r2SCAN gives the (100) face of YB12 (Fm-3m) a surface formation energy of 2.72 J m-2. r2SCAN gives monazite-type CaSO4 (P2_1/c) a theoretical electronic band gap of 6.77 eV. r2SCAN+rVV10 predicts that Ca2AgBi (Fm-3m) has a volume per atom of 27.3 Å³ per atom. r2SCAN's bands fitted to HSE06's (with spin-orbit coupling) gives Ga3PTe3 (Cc) (temperature: 900, bands: hse06, carriers: holes, doping: 19) a SOC-included HSE06 gap of the input bands of 1.10 eV. r2SCAN predicts that Sr3Cr2O5 (Immm) has a mass per unit volume of 5.20 g/cm³, an E_hull (compound itself excluded from the hull) of 17 meV/atom and an E_coh per atom of 5.28 eV atom⁻¹. strained cells' levels (r2SCAN, without spin-orbit coupling) gives HgZnSnTe4 (I-4) (temperature: 600, bands: hse06, carriers: electrons, doping: 19) a deformation potential constant E1 for electrons of 1.3 eV. r2SCAN+rVV10 predicts that the (111) surface of ZnGaAl2 (P4/mmm) has a surface formation energy of 0.86 J m-2. r2SCAN gives SrPd2Al2 (I4/mmm) a mean interband contribution to Im ε between 800 and 2500 nm of 31.9, an average 700–1350 nm optical absorption per particle volume for a small spherical nanoparticle in water of 3.7 μm² per μm³ and an average 400–700 nm optical absorption per particle volume for a small spherical nanoparticle in water of 43.8 μm² per μm³. r2SCANh gives Ba4Ni3O9 (P321) a volume per atom of 14.1 Å³ per atom. r2SCAN gives SiO2 (Fddd) a volume per atom of 11.5 Å³ per atom. Measurements on SiO2 (P3221) find a volume of 12.56 Å³/atom (diffraction). Meep, on r2SCAN with the gap of HSE06 predicts that ReMn2CuSi5 (Imm2) has an extinction ratio of the wire-grid polariser at a wavelength of 365 nm of 32.7 dB and a wire-grid polarizer transmittance at 365 nm of 54 %. r2SCAN+rVV10 predicts that the (100) face of NaBiSe2 (I4_1/amd) has an ionization potential (IP) of 4.96 eV. r2SCAN predicts that K4PtHf4O12 (P-3m1) has a magnetic moment of 0.00 μB per atom. G0W0@r2SCAN gives MgSiAs2 (Pna2_1) (start: r²SCAN) a minimum direct gap from r²SCAN-based G₀W₀ of 2.62 eV and a difference between the direct and fundamental band gaps (G0W0 from r2SCAN) of 0.21 eV. In experiments on MgSiAs2 (I-42d), the band gap is 1.83 eV. Boltzmann equation in r2SCAN+rVV10 gives Lu3Cu3Sb4 (I-43d) (temperature: 300) an isotropic average of the lattice thermal conductivity tensor at 300 K (Boltzmann transport, r2SCAN meta-GGA) of 2.04 W/m·K, a lattice thermal conductivity along the least conductive direction at 300 K (BTE, r2SCAN) of 2.04 W/m·K, an anisotropy factor κ_lat(max)/κ_lat(min) at T = 300 K from the BTE with the r2SCAN meta-GGA of 1.00, a mean phonon Γ/ω at 300 K (r2SCAN BTE) of 1.50 % and a relative coherence contribution to the lattice thermal conductivity at 300 K (BTE, r2SCAN) of 10.00 %. r2SCAN+U gives Cr4Ti5GeO18 (P1) (remark: the magnetic order is undecided) a magnetic moment of 0.21 μB per atom. r2SCAN predicts that FeSn2GeS4 (P1) has a bulk elastic modulus of 65 GPa. r2SCAN+rVV10 gives NaGaGeSi2As2 (R3m) (temperature: 300) a largest eigenvalue of κ_lat (r2SCAN, phonon BTE, T = 300 K) of 11.48 W/m·K, a directionally averaged lattice thermal conductivity κl at 300 K for a monoisotopic composition (Peierls–Boltzmann equation, r2SCAN) of 8.46 W/m·K, a relative weight of four-phonon processes in the scattering of heat-conducting phonons at 300 K (r2SCAN Boltzmann transport) of 16.7 %, a MFP below which phonons contribute 50% of κ_lat at 300 K (r²SCAN, BTE) of 30.2 nm, an a-axis lattice thermal conductivity at 300 K (r2SCAN, phonon BTE) of 11.48 W/m·K and a b-axis lattice thermal conductivity at 300 K from the Boltzmann transport equation with r2SCAN of 11.48 W/m·K. r2SCAN predicts that SbSe2 (C2/m) has an ε∞ (r2SCAN) of 14.31. HSE06 gives Nd2Zr3O9 (P-1) (remark: 4f levels left out) a theoretical electronic band gap of 5.43 eV. r2SCAN+U predicts that Li5CuO3 (Pm) (no spin) has a heat of formation of -1.71 eV atom⁻¹. PBEsol gives Sr2AgSc2Ge2VO12 (I41/acd) a shear modulus of elasticity of 53 GPa and a modulus of elasticity of 137 GPa. r2SCAN predicts that Cu11Zn3GeS15 (Cm) has a shear modulus of elasticity of 27 GPa and a modulus of elasticity of 75 GPa. r2SCAN+rVV10 gives AgRh3As2Se6 (P1) a volume per atom of 18.8 Å³ per atom. r2SCAN+rVV10 gives RbK2Bi3S6 (P-3m1) a heat of formation of -0.95 eV atom⁻¹. r2SCAN predicts that Ca4MgAl10C10 (C2/m) has a bulk elastic modulus of 134 GPa. PBEsol gives YCo2Si2 (I4/mmm) an intrinsic resistivity at 300 K of 13.7 μΩ·cm. r2SCAN predicts that the (10-12) surface of ZrTa4N6 (P6322) has a surface formation energy of 2.24 J m-2. HSE06+D3 predicts that As2S3 (Pmn2_1) (window: 150 450) has a HSE06 frequency of the most intense Raman mode in the 150–450 cm⁻¹ range of 381 cm⁻¹, a HSE06-calculated scattering efficiency S of the strongest Raman band in the 150–450 cm⁻¹ region of 2692.4 10⁻⁹ per cm and steradian, a HSE06 differential Raman cross section per unit volume summed over all non-LO lines between 150 and 450 cm⁻¹ of 6995.8 10⁻⁹ per cm and steradian, a fraction of the full spectrum's integrated Raman intensity due to the strongest line from 150 to 450 cm⁻¹, calculated with HSE06 of 32 % and a highest Γ-point phonon frequency without LO–TO splitting (HSE06) of 407 cm⁻¹. r2SCAN+D4 gives LiSc(TeO3)2 (R3) a volume per atom of 15.1 Å³ per atom. HSE06 with spin-orbit coupling where it matters, at 300 K gives Li4LuMgP3 (R3m) a m*_DOS,e (HSE06) of 1.70 m₀. HSE06 with spin-orbit coupling gives In2Se3 (P-3m1) an offset of the lowest direct bandgap above the fundamental bandgap (HSE06 hybrid functional with spin–orbit interaction) of 0.53 eV and a SOC-induced band gap narrowing (HSE06) of 0.01 eV.